First-principles data

At the HSEsol level, V5Cr4 in No. 139 shows a computed VBM–CBM gap of 0.00 eV.
As measured, Sr2SnO4 (Cmce) has an optical gap of 4.6 eV (roughly, at an unstated temperature, by optical absorption). According to HSE06, K2NiF4-type Sr2SnO4 in No. 139 has a computed VBM–CBM gap of 4.53 eV.
According to PBEsol, a (010) slab of TaNbWSi6 in No. 42 (8.0 Å slab) has a computed VBM–CBM gap of 0.00 eV.
At the HSE06 level, a (010) slab of K2MgH3F in No. 71 (10.1 Å slab) shows a computed VBM–CBM gap of 3.30 eV.
At the HSE06 level, ordered Sr0.2Ca0.8S in No. 12 shows a computed VBM–CBM gap of 3.42 eV.
At the DD-r2SCANH level, K3AuBr2 in No. 71 shows a computed VBM–CBM gap of 5.21 eV.
At the rev-vdW-DF2 level, a sheet of HfSeTe in P-3m1 (2 layers) shows a computed VBM–CBM gap of 0.00 eV.
At the HISS level, a (001) slab of K2TlCl3 in No. 71 (20.0 Å slab) shows a computed VBM–CBM gap of 4.97 eV.